Simulation summary

| crystal | space group | system | theory | remark | result | experimental value |
|---|---|---|---|---|---|---|
| Ag5Cu3 | P4/mmm | Au substituting for Ag (site 2 of 3), 1 in 20 | r²SCAN | - | N(E) within ~0.4 eV of E<sub>F</sub> 0.281 states/eV per atom | - |
| hexagonal GeO<sub>2</sub> | - | (10-11)-oriented surface, 3.4 Å thin film | AM05 | - | VBM depth below vacuum 6.37 eV | - |
| orthorhombic Au<sub>2</sub>SnTiTe<sub>4</sub> | Fmm2, orthorhombic | - | r²SCAN | - | mean atomic volume 32.8 A^3/atom | - |
| orthorhombic Ca<sub>2</sub>PtO<sub>4</sub> | Cmmm, orthorhombic | neutral vacancy on the oxygen sublattice (V<sub>O</sub>) (5-fold site), supercell size: 28 atoms | HSE | - | theoretical largest energy gap near the Fermi level 2.787 eV; theoretical electronic gap between occupied and empty levels 2.787 eV | - |
| tetragonal Mn<sub>2</sub>NiAl<sub>3</sub> | P4/mmm, tetragonal | - | GGA-PBEsol | - | magnetic moment per atom 0.70 μB/atom | - |
| monoclinic Y<sub>6</sub>AsSb<sub>5</sub> | C2/m, monoclinic | - | SevenNet-l3i5 (machine-learned potential) | - | mean atomic volume 29.1 A^3/atom | - |
| trigonal Cd<sub>3</sub>Zn<sub>3</sub>S<sub>4</sub>Te<sub>2</sub> | P3m1, trigonal | chlorine at the tellurium position (Cl<sub>Te</sub>) (site 2 of 2), substitution level 1/8 | r²SCAN+rVV10 | - | substitution energy E<sub>sub</sub> 0.31 eV | - |
| trigonal Al<sub>2</sub>GaB<sub>3</sub>N<sub>6</sub> | P31m, trigonal | (10-10)-oriented surface, 4.3 Å thin film | r²SCAN | - | surface energy 1.56 J m⁻² | - |
| Nb3W2Mo4 | P-3m1 | V substituting for Mo (next to 4 Nb and 4 W), 1 in 16 | r²SCAN | - | N(E) within ~0.4 eV of E<sub>F</sub> 0.532 states/eV per atom | - |
| tetragonal Ir<sub>8</sub>Rh | I4/mmm, tetragonal | (100)-oriented surface, 16.2 Å thin film | r²SCAN+SOC | - | workfunction 4.88 eV | - |
| rhombohedral Y<sub>8</sub>Sb<sub>3</sub>Te<sub>4</sub>S | R-3m, rhombohedral | tin at the antimony position (Sn<sub>Sb</sub>), substitution level 1/6 | HSE | doubtful: it includes the strain energy of another functional's geometry | substitution energy E<sub>sub</sub> 0.84 eV | - |
| monoclinic CuAlSTe | Cc, monoclinic | iodine at the tellurium position (I<sub>Te</sub>), substitution level 1/10 | GGA-PBEsol | - | substitution energy E<sub>sub</sub> 1.35 eV | - |
| monoclinic H<sub>3</sub>CuZnO<sub>3</sub>Cl | P2<sub>1</sub>/m, monoclinic | - | HSE | - | theoretical largest energy gap near the Fermi level 3.827 eV; theoretical electronic gap between occupied and empty levels 3.827 eV; largest local magnetic moment (spin contribution) 0.765 Bohr magnetons | - |
| tetragonal Pb<sub>3</sub>CdSSe<sub>3</sub> | P4mm, tetragonal | - | r²SCAN | - | mean atomic volume 27.3 A^3/atom | - |
| Fe3Si | Fm-3m | In substituting for Si, 12.5% In | PBEsol+DMFT | - | maximum long-time d-shell magnetic moment in the paramagnetic phase 2.335 Bohr magnetons; largest equal-time local magnetic moment of any d shell 2.602 Bohr magnetons | - |
| Y2Ni4CuP3 | P-4m2 | neutral P vacancy (5-fold site), 40-atom cell, from the pure elements | GGA-PBEsol | - | formation energy 2.71 eV | - |
| Zn5S2SeTe2 | I-4m2 | (100) surface, 4.0 Å film | r²SCAN+rVV10 | - | surface energy 0.43 J m⁻² | - |
| NaCl-type YSb | - | (001)-oriented surface, 15.3 Å thin film | GGA-PBEsol | - | N(E) within ~0.2 eV of E<sub>F</sub> 0.131 states/eV per atom | - |
| ilmenite CdTiO<sub>3</sub> | - | - | DSH | - | theoretical E<sub>g</sub> 5.36 eV | CdTiO3 (R-3): band gap = 4.03 eV (film, 174.85 nm, UV-Vis transmission) |
| tetragonal Ba<sub>3</sub>Mg<sub>4</sub>Zn<sub>4</sub> | I-42m, tetragonal | neutral vacancy on the zinc sublattice (V<sub>Zn</sub>), supercell size: 33 atoms | HSE | - | N(E) within ~0.4 eV of E<sub>F</sub> 0.686 states/eV per atom | - |
| trigonal Mg<sub>2</sub>SiO<sub>4</sub> | P-3m1, trigonal | rhenium at the magnesium position (Re<sub>Mg</sub>) (site 1 of 2), substitution level 1/8 | GGA-PBEsol | - | cell spin magnetic moment 0.999 Bohr magnetons; largest local magnetic moment (spin contribution) 0.893 Bohr magnetons | - |
| orthorhombic ZrTi<sub>2</sub>N<sub>4</sub> | Cmcm, orthorhombic | - | PET-OMat-S (machine-learned potential) | - | incompressibility 244 GPa | - |
| triclinic Cd<sub>2</sub>HgMgTe<sub>4</sub> | P1, triclinic | - | evGW0@PBEsol | - | theoretical E<sub>g</sub> 1.04 eV | - |
| tetragonal Cu<sub>9</sub>Zn<sub>2</sub>Ge | P4/mmm, tetragonal | cadmium at the zinc position (Cd<sub>Zn</sub>), substitution level 1/8 | r²SCAN+D3(BJ)-ATM | - | N(E) within ~0.4 eV of E<sub>F</sub> 0.275 states/eV per atom | - |